DFT results

* rhombohedral lead iron titanium oxide (PbFe₂TiO₆) (R3), neutral Ti-on-Fe antisite (Ti_{Fe}) (site 2 of 2), 40-atom cell: GGA-PBEsol mean outward NN displacement Δr around the defect -0.060 Å, maximum atomic displacement in the host lattice 0.103 Å
* NaLiSiH6 (F-43m), (110) surface, 5.0 Å film: rSCAN (remark: doubtful: it includes the strain energy of another functional's geometry) specific surface energy 0.41 J/m2
* Ta2O5 (Pmmn): HSEsol calculated widest gap in the density of states around EF 3.590 eV, calculated gap between the highest occupied and lowest unoccupied levels 3.590 eV; vs experimental value: Ta2O5 (Amm2): band gap 4.0 eV (powder, diffuse reflectance)
* trigonal Mo₂S₃Se (P3m1), Sb-on-Se substitution (Sb_{Se}), 1 in 4: HSE (remark: doubtful) net spin magnetization integrated over the cell 0.500 μB, largest on-site spin moment 0.101 μB
* Al6PSb3As2 (Pm): GGA-PBEsol me* 0.15 m_e
* α-Ga₄GeO₈ (C2/m), Zn-on-Ga substitution (Zn_{Ga}) (6-fold site), 1 in 8: GGA-PBEsol (remark: doubtful: it includes the strain energy of another functional's geometry) substitution energy E_sub 3.16 eV
* monoclinic WMo₂Ni₂ intermetallic (C2/m), (1 0 0) face, 7.9 Å film: GGA-PBE specific surface energy 2.73 J/m2
* CoNiTiSnO6 (R3): rigid-ion Morse (force field) bulk modulus K 156 GPa
* monoclinic GeSi₃Ti₂ (C2), Zr-on-Ti substitution (Zr_{Ti}) (next to 3 Ge and 7 Si), 1 in 12: optB88-vdW mean density of states in a window of roughly ±0.4 eV centred on EF 0.363 states/eV per atom
* Sc4Sb3AsSe8Te4 (R3m): r2SCAN+D3(BJ) density 5.493 g/cm^3, average nearest-neighbour interatomic distance 2.741 Å, a 7.972 Å, c-axis lattice parameter 29.04 Å, average nearest-neighbor distance around Sb (CN = 6) 2.903 Å, average nearest-neighbor distance around As (CN = 6) 2.839 Å
* monoclinic BiSb₅Te₉ (Cm), two-dimensional crystal, 2 layers: PET-OMat-S+D3(BJ) (machine-learned potential) cleavage energy 0.39 J/m2
* rhombohedral BiSeTeTl(11-20) surface (R3m), 6.6 Å film: GGA-PBEsol average nearest-neighbour interatomic distance 2.829 Å, slab thickness d between the centres of the outermost atoms 4.471 Å, shortest interatomic distance 2.770 Å
* tetragonal magnesium germanium phosphide (MgGeP₂) (I-42d), neutral Mg vacancy defect (v_{Mg}), 32-atom cell: GGA-PBE (remark: doubtful: the moment doesn't fit the electron count, so bands are partly filled on this k-mesh) net spin magnetization integrated over the cell 1.185 μB, largest on-site spin moment 0.098 μB
* LaY3Se4 (Pm-3m), Zr substituting for La, 1 in 4: r²SCAN a 5.811 Å, average distance from the dopant site to its 6 nearest neighbors 2.792 Å, change in cell volume per atom -2.335 %
* TiMoSSe3 (P3m1), neutral S vacancy, 24-atom cell: PBE+D3(BJ) mean density of states in a window of roughly ±0.4 eV centred on EF 0.371 states/eV per atom
* rhombohedral mercury gallium aluminum oxide (HgGaAlO₄) (R3m), (11-20) face, 7.8 Å film: DFT-LDA electron affinity χ 5.59 eV
* orthorhombic Al₄AsN₃ (Amm2): GGA-PBE ΔHf -0.75 eV/atom
* tetragonal nickel aluminum oxide (Ni₂AlO₄) (I4₁/amd), Cr-on-Ni substitution (Cr_{Ni}), 1 in 8: HSE (remark: not the ground state) net spin magnetization integrated over the cell 1.889 μB, largest on-site spin moment 2.429 μB
* tetragonal BiOI (P4/nmm), sheet, 3 layers: HSE06@PBE ionization energy 6.84 eV
* hexagonal tin (Sn) (P6₃/mmc), (0001) face, 3.8 Å film, hydrogen-capped: GGA-PBE calculated direct band gap 0.476 eV; vs experimental value: bulk Sn (α, Fd-3m): band gap 0.0 eV (0 K)
* rhombohedral AsBeGeP (R3m), neutral As-on-Ge antisite (As_{Ge}), 28-atom cell, from the pure elements: DFT-LDA (remark: doubtful: it includes the strain energy of another functional's geometry) formation enthalpy 1.02 eV
* trigonal mercury zinc sulfide (HgZnS₂) (P3m1), (11-20) face, 7.9 Å film: revPBE electron affinity χ 4.13 eV
* HfTi3Si4 (Pm), Al substituting for Si (site 1 of 4), 6.25% Al: r²SCAN a 5.077 Å, cell length b 3.675 Å, c-axis lattice parameter 6.626 Å, average distance from the dopant site to its 9 nearest neighbors 2.650 Å, change in cell volume per atom 0.770 %
* BiSbSe₃, two-dimensional crystal: GGA-PBE electron affinity χ 5.10 eV
* monoclinic hafnium zirconium titanium oxide (HfZrTi₂O₈) (Pm), Sb-on-Ti substitution (Sb_{Ti}) (site 2 of 2), 1 in 4: PW91 net spin magnetization integrated over the cell 0.999 μB, largest on-site spin moment 0.229 μB
* alpha-quartz silica(0001) surface, 12.7 Å film: PBE+D3(BJ) ionization energy 8.11 eV; vs experimental value: SiO2 (amorphous): ionisation energy 9.4 eV
* cubic Cd₂FH₃ (Pn-3m): r²SCAN mean electronic dielectric constant ε∞ 6.227, directionally averaged long-wavelength refractive index 2.495, linear birefringence (e-ray index minus o-ray index) 0.000
* Hf2Au (I4/mmm), (110) surface, 11.3 Å film: GGA-PBE (remark: doubtful: it includes the strain energy of another functional's geometry) specific surface energy 1.91 J/m2
* monoclinic As₃In₄Sb (Cm), neutral In vacancy defect (v_{In}) (site 5 of 6), 32-atom cell, from the pure elements: GGA-PBEsol formation enthalpy 2.39 eV
* tetragonal Fe₂CoNi₂ intermetallic (I4/mmm): MACE-MPA-0 (machine-learned potential) average volume per atom 11.5 Å³ per atom
* hexagonal Mg₂Sc intermetallic (P6₃/mmc), Al-on-Mg substitution (Al_{Mg}), 25% Al: r²SCAN a 3.209 Å, c-axis lattice parameter 15.10 Å, average distance from the dopant site to its 12 nearest neighbors 3.082 Å, change in cell volume per atom -5.267 %
* tetragonal zirconium silicate (ZrSiO₄) (I-4m2), (1 0 0) face, 5.6 Å film: GGA-PBEsol ionization energy 5.90 eV